Computed values

Task: estimate the DFT-r2SCAN result for a S dopant on an O site (SO) (next to 1 Ca, 1 Te and 1 Zr) in Zr$_2$CaTeO$_8$ in Cmmm (1 in 16).
Answer: lattice constant a 6.812 angstrom, lattice constant b 6.921 angstrom, length of lattice vector c 6.710 angstrom, average bond length at the dopant site (3 nearest neighbors) 2.525 angstrom and per-atom volume change ΔV/V$_0$ 2.648 %

Task: estimate the DFT-r2SCAN result for CaSr$_2$SbBr$_3$ in P4/mmm.
Answer: lattice constant a 6.393 angstrom and length of lattice vector c 6.216 angstrom

Task: estimate the DFT-PBEsol result for a Sn dopant on a Si site (SnSi) in triiron silicide in Fm-3m (1 in 8).
Answer: lattice constant a 5.580 angstrom, average bond length at the dopant site (8 nearest neighbors) 2.515 angstrom and per-atom volume change ΔV/V$_0$ 2.874 %

Q: What does DFT-HSE06 give for a Se dopant on a S site (SeS) (site 3 of 3) in Ag$_2$TeS$_3$ in Cc (4.17% Se)?
A: The lattice constant a is 6.873 angstrom, the lattice constant b is 11.68 angstrom, the length of lattice vector c is 8.028 angstrom, the average bond length at the dopant site (4 nearest neighbors) is 2.664 angstrom and the per-atom volume change ΔV/V$_0$ is 0.576 %.

Task: estimate the r²SCAN+D3(BJ) result for SnGaBiTe in R3m.
Answer: lattice constant a 4.296 angstrom and length of lattice vector c 25.56 angstrom

Task: estimate the DFT-r2SCAN result for a Tl dopant on an In site (TlIn) in ReInBa$_2$O$_6$ in Fm-3m (1 in 4).
Answer: lattice constant a 8.363 angstrom, average bond length at the dopant site (6 nearest neighbors) 2.476 angstrom and per-atom volume change ΔV/V$_0$ 4.329 %

Task: estimate the DFT-r2SCAN result for a Zn dopant on an In site (ZnIn) in In$_3$Hf$_{10}$Sb$_3$ in P-62m (1 in 6).
Answer: lattice constant a 8.364 angstrom, length of lattice vector c 5.694 angstrom, average bond length at the dopant site (11 nearest neighbors) 2.979 angstrom and per-atom volume change ΔV/V$_0$ -0.949 %

Task: estimate the DFT-HSE06 result for a Sb dopant on a Ga site (SbGa) in delafossite copper(I) gallium oxide (25% Sb).
Answer: lattice constant a 3.140 angstrom, length of lattice vector c 17.17 angstrom, average bond length at the dopant site (6 nearest neighbors) 2.233 angstrom and per-atom volume change ΔV/V$_0$ 10.73 %

Task: estimate the DFT-PBEsol result for CoRu$_2$Mo in Pmm2.
Answer: lattice constant a 3.734 angstrom, lattice constant b 3.738 angstrom, length of lattice vector c 7.429 angstrom, mass density 11.43 g/cm³, mean distance to the closest neighbouring atom 2.599 angstrom and Ru–neighbour distance averaged over the 12 closest atoms 2.648 angstrom

Q: What does DFT-PBEsol give for a vanadium dopant on a Ti site in FeTiSi in P-62m (1 in 9)?
A: The lattice constant a is 6.329 angstrom, the length of lattice vector c is 3.253 angstrom, the average bond length at the dopant site (11 nearest neighbors) is 2.639 angstrom and the per-atom volume change ΔV/V$_0$ is -0.735 %.

Task: estimate the DFT-PBEsol result for MnCuSeTe in Cm.
Answer: lattice constant a 6.965 angstrom, lattice constant b 4.074 angstrom and length of lattice vector c 7.036 angstrom

Q: What does DFT-r2SCAN give for AlMo$_2$W in P4$_2$/mmc?
A: The lattice constant a is 4.933 angstrom and the length of lattice vector c is 4.999 angstrom.

Task: estimate the DFT-PBEsol result for PrAlO3 in R-3c.
Answer: lattice constant a 5.317 angstrom, length of lattice vector c 12.84 angstrom, mass density 6.845 g/cm³, mean distance to the closest neighbouring atom 1.992 angstrom and minimum nearest-neighbour distance 1.887 angstrom
As measured, it has a = 5.334, c = 12.984 Å (neutron powder diffraction).

Q: What does DFT-r2SCAN give for CdAg$_2$GeS$_4$ in I-42m?
A: The lattice constant a is 5.610 angstrom and the length of lattice vector c is 11.70 angstrom.

Task: estimate the DFT-r2SCAN result for Rh substituting for Pt (next to 4 Cu and 8 Pt) in Pt6CuSb in P4/mmm (1 in 24).
Answer: lattice constant a 3.934 angstrom, length of lattice vector c 7.991 angstrom, average bond length at the dopant site (12 nearest neighbors) 2.732 angstrom and per-atom volume change ΔV/V$_0$ -0.233 %

Task: estimate the DFT-PBEsol result for Sn$_3$In$_7$ in P6$_3$mc.
Answer: lattice constant a 10.25 angstrom and length of lattice vector c 5.875 angstrom

Task: estimate the DFT-r2SCAN result for Mg2BiO4 in I41/amd.
Answer: lattice constant a 6.246 angstrom and length of lattice vector c 8.834 angstrom

Task: estimate the DFT-r2SCAN result for a Bi dopant on a Zn site (BiZn) in ZnCa$_5$O$_6$ in C2/m (1 in 4).
Answer: lattice constant a 5.848 angstrom, lattice constant b 10.11 angstrom, length of lattice vector c 5.853 angstrom, average bond length at the dopant site (6 nearest neighbors) 2.409 angstrom and per-atom volume change ΔV/V$_0$ 3.975 %

Q: What does DFT-r2SCAN give for a Mg dopant on an In site (MgIn) in InAg$_5$ in R3m (1 in 4)?
A: The lattice constant a is 2.975 angstrom, the length of lattice vector c is 42.45 angstrom, the average bond length at the dopant site (12 nearest neighbors) is 2.970 angstrom and the per-atom volume change ΔV/V$_0$ is -1.405 %.

Q: What does DFT-PBEsol give for Sn$_2$InAu$_4$Pd in Pm?
A: The lattice constant a is 4.984 angstrom, the lattice constant b is 5.139 angstrom and the length of lattice vector c is 5.952 angstrom.

Task: estimate the DFT-r2SCAN result for AlGa$_2$In$_3$As$_6$ in Pm.
Answer: lattice constant a 7.212 angstrom, lattice constant b 4.164 angstrom and length of lattice vector c 10.22 angstrom

Task: estimate the DFT-PBEsol result for Pt$_{13}$Fe$_3$ in Amm2.
Answer: lattice constant a 5.451 angstrom, lattice constant b 9.054 angstrom and length of lattice vector c 9.455 angstrom

Task: estimate the DFT-r2SCAN result for Sc$_8$P$_3$S$_4$ in C2/m.
Answer: lattice constant a 10.42 angstrom, lattice constant b 10.44 angstrom and length of lattice vector c 7.369 angstrom

Task: estimate the DFT-PBEsol result for Co3CuS8 in R-3.
Answer: lattice constant a 7.735 angstrom and length of lattice vector c 9.433 angstrom

Task: estimate the DFT-r2SCAN result for a Si dopant on a P site (SiP) (site 1 of 2) in Al$_2$Ga$_3$P$_2$As$_3$ in Cm (1 in 6).
Answer: lattice constant a 13.13 angstrom, lattice constant b 3.958 angstrom, length of lattice vector c 9.687 angstrom, average bond length at the dopant site (4 nearest neighbors) 2.394 angstrom and per-atom volume change ΔV/V$_0$ 0.705 %

Q: What does DFT-r2SCAN give for V substituting for Ti in Ag2CuTiS4 in I-42m (1 in 4)?
A: The lattice constant a is 5.422 angstrom, the length of lattice vector c is 11.43 angstrom, the average bond length at the dopant site (4 nearest neighbors) is 2.180 angstrom and the per-atom volume change ΔV/V$_0$ is -0.721 %.

Task: estimate the DFT-r2SCAN result for S substituting for P (site 1 of 2) in Ga4NP3 in Pmm2 (1 in 12).
Answer: lattice constant a 3.714 angstrom, lattice constant b 7.418 angstrom, length of lattice vector c 5.168 angstrom, average bond length at the dopant site (4 nearest neighbors) 2.412 angstrom and per-atom volume change ΔV/V$_0$ 0.426 %

Task: estimate the DFT-HSE06 result for NaZr2VF11 in C2/m.
Answer: lattice constant a 9.191 angstrom, lattice constant b 6.796 angstrom and length of lattice vector c 7.811 angstrom

Task: estimate the DFT-r2SCAN result for a Zn dopant on a Fe site (ZnFe) in TlFe$_2$Se$_2$ in I4/mmm (1 in 10) (remark: doubtful: the cells may differ in a second way, such as a distortion that only some of them made, so their differences needn't come from the stated change).
Answer: lattice constant a 3.870 angstrom, length of lattice vector c 14.73 angstrom, average bond length at the dopant site (8 nearest neighbors) 2.718 angstrom and per-atom volume change ΔV/V$_0$ 1.853 %

Task: estimate the DFT-r2SCAN result for Ba3In2Bi4 in C2/m.
Answer: lattice constant a 18.01 angstrom, lattice constant b 4.911 angstrom, length of lattice vector c 8.407 angstrom, mass density 6.966 g/cm³, mean distance to the closest neighbouring atom 3.203 angstrom and interaxial angle β in the conventional cell 108.7 deg

Q: What does DFT-r2SCAN give for a Sn dopant on a Cu site (SnCu) in Cu$_2$SiS$_3$ in Cmc2$_1$ (1 in 12)?
A: The lattice constant a is 10.94 angstrom, the lattice constant b is 6.432 angstrom, the length of lattice vector c is 6.184 angstrom, the average bond length at the dopant site (4 nearest neighbors) is 2.736 angstrom and the per-atom volume change ΔV/V$_0$ is 3.791 %.

Q: What does DFT-r2SCAN give for Bi$_2$Rh$_3$S$_2$ in I2$_1$3?
A: The lattice constant a is 8.251 angstrom.